Simulation summary

hybrid DFT (HSE06) run on CsLuO2 (P6_3/mmc, No. 194) finished: calculated E_g (direct) = 4.435 eV
DFT-PBEsol run on Ag5BrI4 (I4/mmm, No. 139), biaxially strained by +2% in the (110) plane, cell otherwise fixed finished: direction-averaged optical dielectric constant = 7.654, orientationally averaged refractive index in the long-wavelength limit = 2.767
BEEF-vdW run on Ag2ZnSnTe4 (I-42m, No. 121) finished: formation energy from the elements = -0.21 eV/atom
TM run on HfNbInAl (P4mm) finished: formation energy from the elements = -0.25 eV/atom
DFT (r2SCAN) run on Hf2VIrO8 (Cmm2, No. 35) finished: density = 8.886 g cm⁻³, mean NN distance = 1.943 Å, a-axis lattice constant = 6.639 Å, cell length b = 6.687 Å, unit-cell parameter c = 6.131 Å, average nearest-neighbor distance at the 6-coordinate V site = 1.905 Å
DFT-PBEsol run on Ca2Rh3Pt2B4 (Fmmm, No. 69) (remark: without LO-TO splitting) finished: highest-frequency Γ mode without LO–TO splitting = 708 cm-1
vdW-DF3-opt1 run on Sr2AuCu (R3m, No. 160) (remark: doubtful) finished: average Fermi velocity = 4.356 10⁵ m/s
DD-r2SCANH run on hafnia (C2/m, No. 12) finished: calculated VBM–CBM gap = 7.50 eV; vs experiment: HfO2 (phase not stated): band gap = 6.07 eV
DFT (LDA) run on In2Ga2BAs5 (I-4m2, No. 119), under uniaxial strain of +4.5% in the [110] direction finished: total energy per atom referenced to zero strain = 10.27 meV atom⁻¹, tension-positive uniaxial stress = 3.445 GPa
hybrid DFT (HSE06) run on chalcopyrite ZGP (I-42d, No. 122), under biaxial strain of -1% in the (110) plane (remark: without LO-TO splitting) finished: highest-frequency Γ mode without LO–TO splitting = 409 cm-1; vs experiment: unstrained ZnGeP2 (I-42d): highest zone-centre phonon = 399 cm⁻¹ (optical phonon spectroscopy)
rVV10 run on In4GaAs5 (R3m, No. 160) finished: calculated VBM–CBM gap = 0.00 eV; vs experiment: In0.8Ga0.2As (alloy, zinc blende, F-43m): band gap = 0.51 eV (film, 300 K, photoluminescence)
PBE0 run on InGa3P3Sb (Pm), +2.25% shear strain between [010] and [100] finished: calculated VBM–CBM gap = 1.23 eV
DFT-PBEsol run on gallium(III) nitride, under uniaxial strain of -2.4% in the [1-100] direction finished: wavenumber of the lowest-lying optical phonon at the Brillouin zone centre (negative if imaginary) = 133.7 cm-1, lattice thermal conductivity at room temperature, averaged over x, y and z = 231.6 W m⁻¹ K⁻¹, in-plane (⊥ c) lattice thermal conductivity at room temperature = 233.7 W m⁻¹ K⁻¹, c-axis lattice thermal conductivity at room temperature = 227.4 W m⁻¹ K⁻¹, mean phonon thermal conductivity κ_ph at room temperature, excluding phonon-isotope scattering = 312.2 W m⁻¹ K⁻¹; vs experiment: GaN (P63mc): thermal conductivity = 2 W/(cm K) (single crystal, 1e+18 carriers per cm³, in the basal plane, 298 K, n-type, laser flash); unstrained GaN (P63mc): thermal conductivity = 230 W/(m K) (295 K), thermal conductivity = 200 W/(m K) (along c)
PET-OMat-S (machine-learned potential) run on Zn4SSe2Te (P-4m2, No. 115) (remark: without LO-TO splitting) finished: highest-frequency Γ mode without LO–TO splitting = 271 cm-1
r2SCAN+D3(BJ)-ATM run on diamond (carbon), applied [001]–[110] shear of +2.25% (remark: without LO-TO splitting) finished: highest-frequency Γ mode without LO–TO splitting = 1359 cm-1; vs experiment: unstrained C (diamond, Fd-3m): highest zone-centre phonon = 1332 cm⁻¹ (single crystal, T2g, Raman)
DFT-PBEsol run on In3GaPSb3 (Pm) (remark: without LO-TO splitting) finished: highest-frequency Γ mode without LO–TO splitting = 283 cm-1
PET-OMAD-S (machine-learned potential) run on KSr2NSe (P4/mmm, No. 123) finished: c44 = 19.15 GPa, isotropic Poisson ratio (VRH) = 0.171, polycrystalline longitudinal sound velocity = 4.530 km/s, v_t (polycrystal) = 2.855 km/s, θ_D from the mean sound velocity = 315.3 K
r2SCAN+D3(BJ)-ATM run on Ba2ZnO2Br2 (C2/m, No. 12) (remark: without LO-TO splitting) finished: highest-frequency Γ mode without LO–TO splitting = 694 cm-1
EAM (force field) run on Zr2Co2Au (Immm, No. 71) (remark: doubtful: it relaxed to a cell whose proportions differ from the given one's by over 8%; without LO-TO splitting) finished: highest-frequency Γ mode without LO–TO splitting = 283 cm-1
rSCAN run on PdZn2 (P4/mmm, No. 123) finished: cell volume per atom = 17.2 Å3/atom
r2SCAN+D3(BJ) run on barium iodide (I4/mmm, No. 139) finished: a-axis lattice constant = 5.843 Å, unit-cell parameter c = 8.265 Å, density = 4.603 g cm⁻³, mean NN distance = 3.578 Å, average distance between I and its 4 nearest neighbours = 3.578 Å; vs experiment: BaI2 (orthorhombic, Pnma): density = 5.15 g/cm³ (298 K)
r2SCAN+D3(BJ)-ATM run on BZO (I4/mcm, No. 140), applied [110]–[001] shear of +4.5% finished: static ε_r = 48.7; vs experiment: unstrained BaZrO3 (cubic perovskite, Pm-3m): static permittivity = 40 (ceramic, 10 K, dielectric spectroscopy)
DFT (r2SCAN) run on Mg3CdTeS3 (R3m, No. 160), under uniaxial strain of +0.5% in the [11-20] direction finished: a-axis lattice constant = 8.365 Å, unit-cell parameter c = 10.17 Å, density = 3.295 g cm⁻³, mean NN distance = 2.524 Å, shortest Mg nearest-neighbour distance = 2.481 Å, longest Mg bond length in the first coordination shell = 2.718 Å
DFT (r2SCAN) run on Ga3AlP2As2 (Cmm2, No. 35) finished: incompressibility = 82 GPa
MACE-MPA-0 (machine-learned potential) run on Ta2AsP (R3m, No. 160) finished: VRH shear modulus G = 91.52 GPa, E_VRH = 235.5 GPa, c11 = 276.5 GPa, c12 = 103.1 GPa, c13 = 156.3 GPa, c33 = 280.8 GPa
DFT-PBEsol run on MgHfN2 (I4_1/amd, No. 141), +3.6% axial strain along [100] at fixed cross-section (remark: doubtful: two programs disagree under PBEsol) finished: calculated VBM–CBM gap = 0.75 eV
EAM (force field) run on Pt3CuAl2 (P3m1), +1.2% biaxial strain in the (0001) plane (remark: doubtful: it relaxed to a cell whose proportions differ from the given one's by over 8%) finished: wavenumber of the lowest-lying optical phonon at the Brillouin zone centre (negative if imaginary) = 36.20 cm-1
SevenNet-l3i5 (machine-learned potential) run on IrCoNi2Si2 (P4mm, No. 99) finished: c44 = 76.65 GPa, isotropic Poisson ratio (VRH) = 0.379
hybrid DFT (HSE06) run on ScInN2 (P-4m2, No. 115) finished: cell volume per atom = 14.9 Å3/atom
DFT (r2SCAN) run on Mg2Pt3As (R-3m, No. 166) finished: formation energy from the elements = -0.65 eV/atom
hybrid DFT (HSE06) run on MgThN2 (Pmmn, No. 59) finished: a-axis lattice constant = 3.677 Å, cell length b = 4.305 Å, unit-cell parameter c = 7.940 Å, density = 7.513 g cm⁻³, mean NN distance = 2.256 Å, average distance between Mg and its 4 nearest neighbours = 2.224 Å
DFT (r2SCAN) run on lithium thioantimonate (P-43m, No. 215), under biaxial strain of +1% in the (001) plane finished: static ε_r = 6.6